DFT results

Li3AsO4 [Pmn21, No. 31] by r2SCAN -> average volume per atom 10.4 Å^3/atom
ZrTi2O5 [P2/c, No. 13] by r²SCAN+U -> average volume per atom 11.3 Å^3/atom
La2ScN3 [P21/m] by r2SCAN -> average volume per atom 16.3 Å^3/atom
BaMo2O7 [P21/c] by r2SCAN -> average volume per atom 14.3 Å^3/atom
CaBi [P63/mmc, No. 194] by r2SCAN -> average volume per atom 34.3 Å^3/atom
Cu2MnGeO4 [C222, No. 21] by r²SCAN+U -> average volume per atom 14.6 Å^3/atom
YZrAsS5 [P21/c, No. 14] by r²SCAN+rVV10 -> average volume per atom 21.3 Å^3/atom
Ni2P2O7 [Cc] by r²SCAN+U -> average volume per atom 10.7 Å^3/atom [expt.: Ni2P2O7 (P21/c): volume 10.42 Å³/atom (diffraction)]
YGePo [P21/m, No. 11], spin polarisation off by r2SCAN -> average volume per atom 27.1 Å^3/atom
CsPbBSe3 [Pnma, No. 62], spin polarisation off by r²SCAN+rVV10 -> average volume per atom 33.1 Å^3/atom
PdTa2O7 [P21212, No. 18] by r²SCAN+rVV10 -> average volume per atom 11.4 Å^3/atom
BeReN3 [C2/m, No. 12] by r2SCAN -> average volume per atom 22.7 Å^3/atom
Au3Ga5Al [P3m1, No. 156] by r2SCAN -> average volume per atom 18.7 Å^3/atom
LaMg2GaO5 [P-1, No. 2] by r2SCAN -> average volume per atom 11.1 Å^3/atom
C1b MnNiSb by r2SCAN -> average volume per atom 17.0 Å^3/atom [expt.: volume 17.29 Å³/atom (diffraction)]
ScAuGe [Pnma, No. 62] by r²SCAN+D4 -> average volume per atom 18.0 Å^3/atom [expt.: ScAuGe (P63mc): volume 18.34 Å³/atom (diffraction)]
antifluorite Be2C by r²SCAN+rVV10 -> average volume per atom 6.8 Å^3/atom [expt.: volume 6.77 Å³/atom (diffraction)]
AcCo2Si2 [I4/mmm] by r2SCAN -> average volume per atom 17.6 Å^3/atom
SrScRhS4 [P21/m, No. 11] by r2SCAN -> average volume per atom 22.6 Å^3/atom
WCuSi2 [P4/nmm, No. 129] by r2SCAN -> average volume per atom 13.1 Å^3/atom
TiW7 [Im-3m, No. 229] by r2SCAN -> average volume per atom 15.8 Å^3/atom
ordered Mg0.5Zn0.5S [Pnma, No. 62] by r2SCAN -> average volume per atom 18.4 Å^3/atom
Sr3MoTe5 [P63/mcm, No. 193] by r2SCAN -> average volume per atom 31.3 Å^3/atom
Y2Ge [Pnnm, No. 58] by r2SCAN -> average volume per atom 27.1 Å^3/atom